Simulation summary

Task: estimate the MACE-MPA-0 (machine-learned potential) result for intermetallic Fe2CoPdNi4 in C2/m (-1.5% uniaxial strain along [010]).
Answer: volume per atom 11.8 A^3/atom

Task: estimate the DFT-PBEsol result for the lithium nickel silver oxide Li3Ni3AgO8 in R-3m (+1% biaxial strain in the (0001) plane).
Answer: degree of spin polarisation around EF 46.46 %, maximum local spin moment 0.576 μ_B, strain energy Es 1.537 meV atom⁻¹ and mean in-plane normal stress in the tension-positive convention 2.840 GPa

Task: estimate the MACE-MPA-0 (machine-learned potential) result for Ni3Pd in Fm-3m (at 2 GPa) (remark: without LO-TO splitting).
Answer: ω_max(Γ) 228 cm-1

Task: estimate the DFT-PBEsol result for CSi2 in P3m1.
Answer: density ρ 2.959 g/cc, average nearest-neighbor distance 1.951 Å, a 3.167 Å, lattice constant c 17.62 Å and mean C-site bond distance (CN = 4) 1.886 Å

Task: estimate the DFT (r2SCAN) result for HfO2 in Pca21 (remark: doubtful: it includes the strain energy of another functional's geometry).
Answer: structural energy difference relative to the P21/c form 20.84 meV atom⁻¹

Task: estimate the GLLB-SC result for magnesium germanium phosphide in I-42d.
Answer: calculated minimum direct band gap 2.608 eV
Experiment gives MgGeP2 (sphalerite, F-43m) a band gap of 2.0 eV.

Task: estimate the vdW-DF-cx result for fcc platinum.
Answer: electronic DOS in a window of about ±0.2 eV centered on the Fermi energy 1.828 states/eV per atom, average vF 4.261 10⁵ m/s, G_Hill 56.00 GPa, VRH Young's modulus 157.4 GPa, elastic tensor component C11 323.0 GPa and elastic tensor component C12 255.2 GPa
In the lab, it shows a shear modulus of 61 GPa (polycrystal, 291 K, pure, cast), a Young's modulus of 172 GPa (293 K), a C11 of 347 GPa (fcc) and a C12 of 254 GPa (extrapolated to 0 K).

Task: estimate the PET-OMAD-S (machine-learned potential) result for intermetallic BaSrPd4Bi4 in C2/m (remark: without LO-TO splitting).
Answer: ω_max(Γ) 170 cm-1

Q: What does DFT-PBE give for ScHfZr3AlN2 in P3m1?
A: The calculated band-gap energy is 0.00 eV.

Task: estimate the PET-OMat-S (machine-learned potential) result for gallium-II in I-43d.
Answer: volume per atom 19.0 A^3/atom
Experimentally, Ga (Cmcm) has a volume of 18.68 Å³/atom (257 K, diffraction).

Task: estimate the DFT-PBE result for YbMg2SbBi in P3m1.
Answer: a 4.719 Å, density ρ 6.252 g/cc, average nearest-neighbor distance 2.976 Å and shortest Mg nearest-neighbour distance 2.888 Å

Q: What does PBE+D3(BJ) give for ordered WSe1.5Te0.5 in P-3m1?
A: The mh* (harmonic average over directions) is 1.356 m₀ and the energy difference ΔE with respect to the P3m1 arrangement having 6% dissimilar-atom pairs is 1.049 meV atom⁻¹.

Task: estimate the DFT-PBE result for zircon-type cerium vanadate.
Answer: ΔEf -3.01 eV atom⁻¹

Task: estimate the DFT-PBE result for the potassium scandium oxide KScO2 in R-3m (+1.6% biaxial strain in the (0001) plane) (remark: without LO-TO splitting).
Answer: ω_max(Γ) 492 cm-1

Q: What does GFN1-xTB (tight binding) give for ordered Sn0.4Si0.6 in Imm2 (+1.5% shear strain between [100] and [001])?
A: The strain energy Es is 0.633 meV atom⁻¹ and the shear stress is 0.510 GPa.

Q: What does DFT-PBE give for the strontium zirconium tin oxide Sr2ZrSnO6 in Pmm2?
A: The ΔEf is -2.74 eV atom⁻¹.

Task: estimate the DFT (LDA) result for ordered Sc0.5In0.5N in C2/m (+1.5% biaxial strain in the (001) plane).
Answer: maximum first-shell bond length around nitrogen 2.345 Å and lattice strain Δd/d0 of the (001) planes -0.930 %

Q: What does DFT-PBEsol give for chalcopyrite CuGaSe2 in I-42d (-0.5% uniaxial strain along [001])?
A: The lowest zone-center optical phonon frequency (negative if imaginary) is 62.82 cm-1.

Task: estimate the RPBE result for the magnesium yttrium arsenide Mg3Y2As4 in P-43m.
Answer: volume per atom 30.2 A^3/atom

Task: estimate the DFT-PBE result for Mg2ZrTiO6 in I4/m.
Answer: ΔEf -2.75 eV atom⁻¹

Q: What does PBE+D3(BJ) give for VMoS3Se in P3m1 (on the lattice of TaMoS3Se)?
A: The electronic DOS in a window of about ±0.2 eV centered on the Fermi energy is 0.232 states/eV per atom, the degree of spin polarisation around EF is -45.95 % and the maximum local spin moment is 0.705 μ_B.

Task: estimate the PBE+D3(BJ) result for Ga2SeS in P63mc (remark: doubtful).
Answer: ε(0) 9.5

Q: What does HSE06@PBE give for a 2D form of zirconium tin sulfide ZrSn2S6?
A: The calculated minimum direct band gap is 2.332 eV.

Q: What does HSE03 give for beta-Zn2P2O7 in C2/m?
A: The calculated minimum direct band gap is 5.842 eV.

Task: estimate the r²SCAN+rVV10 result for AsPTe3 in C2/m (remark: without LO-TO splitting).
Answer: ω_max(Γ) 287 cm-1

Task: estimate the HSE06@PBE result for Cs2SnPbCl3Br3 in Pm.
Answer: calculated minimum direct band gap 1.944 eV

Task: estimate the DFT-PBEsol result for gamma-lithium aluminum oxide (+0.8% biaxial strain in the (001) plane) (remark: without LO-TO splitting).
Answer: ω_max(Γ) 823 cm-1

Q: What does DFT-PBEsol give for intermetallic RuFe2Pt in P4/mmm (remark: not the ground state)?
A: The lowest zone-center optical phonon frequency (negative if imaginary) is 117.5 cm-1.

Q: What does WC give for ordered PbGe0.5Si2.5 in Cmm2?
A: The electronic DOS in a window of about ±0.2 eV centered on the Fermi energy is 0.070 states/eV per atom.

Task: estimate the PBE+U result for La2FeSiO6 in P-1.
Answer: ΔEf -3.23 eV atom⁻¹

Q: What does DFT-PBEsol give for CLYC (CLYC) (+0.5% biaxial strain in the (110) plane)?
A: The calculated minimum direct band gap is 4.818 eV.
In experiments on unstrained Cs2LiYCl6 (Fm-3m), the band gap is 7.5 eV (estimate from optical spectroscopy).

Q: What does PBE+D3(BJ) give for wurtzite cadmium selenide (remark: without LO-TO splitting)?
A: The ω_max(Γ) is 185 cm-1.